| compound | space group | system | observed | method | remark | result |
|---|---|---|---|---|---|---|
| PbTiO3 (lead titanate) | Amm2 | - | PbTiO3 (P4mm): volume 12.62 Å³/atom (298 K, diffraction) | DFT (PBEsol) | - | cell volume per atom 12.4 Å³/atom |
| InScY | P3m1 | (2,2) superlattice | - | SevenNet-0 (machine-learned potential) | - | Debye temperature ΘD from the average sound velocity 148.5 K |
| Zn2SeTe | Pmn21 | - | - | DFT (PBEsol) | - | conduction-band effective mass 0.09 m_e |
| ordered PbS0.5Se0.25Te0.25 | Pm | - | - | PET-OMat-S (machine-learned potential) | - | cell volume per atom 31.2 Å³/atom |
| Al2VHfSb2 | F222 | - | - | DFT (PBE) | - | cell volume per atom 19.1 Å³/atom |
| ordered Mg0.5Cd0.5O | P-4m2 | - | - | SevenNet-0 (machine-learned potential) | - | enthalpy of formation -1.82 eV atom⁻¹ |
| PdBrCl | Cc | (1,1) superlattice | - | rev-vdW-DF2 | - | enthalpy of formation -0.53 eV atom⁻¹ |
| ordered Hf0.5Ti0.5TaNbC3 | P3m1 | (1,1) superlattice | - | PET-OMat-S (machine-learned potential) | - | cell volume per atom 11.3 Å³/atom |
| ordered TiNiSi0.5Ge0.5 | R3m | (1,1) superlattice | - | PET-OMat-S (machine-learned potential) | - | compression modulus 150 GPa |
| ordered CoCuAl0.5Ga0.5As | Pm | (1,1) superlattice | - | DFT (PBE) | - | DOS within ~0.4 eV of EF 0.449 states/eV per atom |
| ZrTe2 (zirconium ditelluride) | - | two-dimensional crystal | - | DFT (LDA) | doubtful: it includes the strain energy of another functional's geometry | enthalpy of formation -0.80 eV atom⁻¹ |
| cubic perovskite cesium lead fluoride | - | - | volume 22.12 Å³/atom (diffraction) | SevenNet-l3i5 (machine-learned potential) | - | cell volume per atom 23.5 Å³/atom |